First-principles data

DFT-r2SCAN gives La₂O₂ICl (P4mm, No. 99) a theoretical smallest valence-to-conduction band separation at the same k-point of 3.93 eV.
DFT-HSE06 predicts that HgU₂O₇ (C2/m, No. 12) has a theoretical smallest valence-to-conduction band separation at the same k-point of 3.29 eV.
DFT-HSE06 predicts that Li₃ErCl₆ (P321, No. 150) (remark: 4f levels left out) has a theoretical smallest valence-to-conduction band separation at the same k-point of 6.65 eV.
DFT-HSE06 gives SiO₂ (silicon(IV) oxide) (C2/m, No. 12) a theoretical smallest valence-to-conduction band separation at the same k-point of 7.23 eV. Experiment gives SiO2 (P42/mnm) an optical gap of 8.75 eV (single crystal, 290 K, optical absorption threshold).
DFT-PBE gives K₃Na₂AlO₄ (P4₂/nnm, No. 134) a theoretical smallest valence-to-conduction band separation at the same k-point of 2.01 eV.
DFT-r2SCAN gives 12R-K₂LiAlF₆ a theoretical smallest valence-to-conduction band separation at the same k-point of 8.60 eV.
DFT-HSE06 gives AcCuSe₂ (Cmc2₁, No. 36) a theoretical smallest valence-to-conduction band separation at the same k-point of 0.96 eV.
DFT-HSE06 gives SrHF (strontium hydride fluoride) (P4/nmm, No. 129) a theoretical smallest valence-to-conduction band separation at the same k-point of 3.99 eV.
DFT-HSE06 predicts that AgAuS2 (P21/c) has a theoretical smallest valence-to-conduction band separation at the same k-point of 0.99 eV and a theoretical E_g (with SOC) of 0.56 eV.
DFT-HSE06 gives Cd2Sb2O7 (Fd-3m) a theoretical smallest valence-to-conduction band separation at the same k-point of 2.44 eV.
DFT-PBEsol gives Sr2MgGe2O7 (P-421m) a theoretical smallest valence-to-conduction band separation at the same k-point of 3.75 eV.
DFT-HSE06 predicts that CuIn5S8 (F-43m) has a theoretical smallest valence-to-conduction band separation at the same k-point of 1.24 eV. As measured, CuIn5S8 (alloy, Fd-3m) has a smallest direct gap of 1.62 eV (300 K, photoresponse edge of a surface barrier).
DFT-HSE06 predicts that AuOF (P21/c) has a theoretical smallest valence-to-conduction band separation at the same k-point of 2.44 eV.
DFT-HSE06 gives GaRuCl₅ (C2/c, No. 15) a theoretical smallest valence-to-conduction band separation at the same k-point of 2.41 eV.
DFT-HSE06 gives rock salt magnesium monosulfide (Fm3̄m, No. 225) a theoretical smallest valence-to-conduction band separation at the same k-point of 4.89 eV.
DFT-HSE06 gives SbOCl (antimony(III) oxychloride) (P4/nmm, No. 129) a theoretical smallest valence-to-conduction band separation at the same k-point of 3.63 eV.
DFT-HSE06 predicts that double perovskite Ba₂MgTeO₆ has a theoretical smallest valence-to-conduction band separation at the same k-point of 4.02 eV.
DFT-HSE06 gives MgAlH₅ (C2/c, No. 15) a theoretical smallest valence-to-conduction band separation at the same k-point of 4.12 eV.
DFT-HSE06 predicts that BaBeSe₂ (C2/c, No. 15) has a theoretical smallest valence-to-conduction band separation at the same k-point of 3.39 eV.
r²SCAN+rVV10 predicts that Pb2GeSiO6 (P-31c) has a theoretical smallest valence-to-conduction band separation at the same k-point of 3.43 eV.
DFT-HSE06 predicts that PbBiTcO7 (P-3) has a theoretical smallest valence-to-conduction band separation at the same k-point of 3.17 eV.
DFT-HSE06 predicts that Pb₃TiO₆ (R3, No. 146) has a theoretical smallest valence-to-conduction band separation at the same k-point of 2.44 eV.
r²SCAN+rVV10 predicts that Cs2CdBr6 (P2/m) has a theoretical smallest valence-to-conduction band separation at the same k-point of 2.30 eV.
DFT-HSE06 predicts that LiSnIO₆ (P312, No. 149) has a theoretical smallest valence-to-conduction band separation at the same k-point of 2.79 eV.
r²SCAN+rVV10 predicts that K₂CaF₄ (Pbam, No. 55) has a theoretical smallest valence-to-conduction band separation at the same k-point of 6.99 eV.
DFT-HSE06 predicts that TlSbO2 (C2/c) has a theoretical smallest valence-to-conduction band separation at the same k-point of 2.91 eV.
DFT-HSE06 gives Be₃ZnPo₂Te₂ (Pm, No. 6) a theoretical smallest valence-to-conduction band separation at the same k-point of 2.13 eV.
DFT-HSE06 gives Cu4TiS4 (P-43m) a theoretical smallest valence-to-conduction band separation at the same k-point of 2.60 eV.
DFT-HSE06 predicts that Na2O (Fm-3m) has a theoretical smallest valence-to-conduction band separation at the same k-point of 3.50 eV.
DFT-HSE06 gives LiPaO₃ (R3̄m, No. 166) a theoretical smallest valence-to-conduction band separation at the same k-point of 5.05 eV.
DFT-r2SCAN predicts that OsZn₂H₆ (P2₁/c, No. 14) has a theoretical smallest valence-to-conduction band separation at the same k-point of 2.26 eV.
r²SCAN+rVV10 predicts that LiBeP (P4/nmm) has a theoretical smallest valence-to-conduction band separation at the same k-point of 1.96 eV.